Simulation summary

| Crystal | Symmetry | experiment | Method | Result |
|---|---|---|---|---|
| Tl₄CdI₆ | P4/mnc | a = 9.222, c = 9.603 Å (diffraction) | MS2 | unit-cell parameter a 9.159 Å; lattice parameter c 9.745 Å |
| delta-Ni₂Si | - | a = 4.992, b = 3.741, c = 7.061 Å (on the paper's own axes) | B3LYP | unit-cell parameter a 5.384 Å; b-axis lattice constant 3.630 Å; lattice parameter c 6.931 Å |
| hausmannite (Mn₃O₄) | - | a = 5.762, c = 9.439 Å (tetragonal) | r2SCAN | unit-cell parameter a 5.760 Å; lattice parameter c 9.419 Å |
| Ti₃GeC₂ MAX phase | - | a = 3.077, c = 17.76 Å (Ti3SiC2 type) | RPBE | unit-cell parameter a 3.116 Å; lattice parameter c 18.034 Å |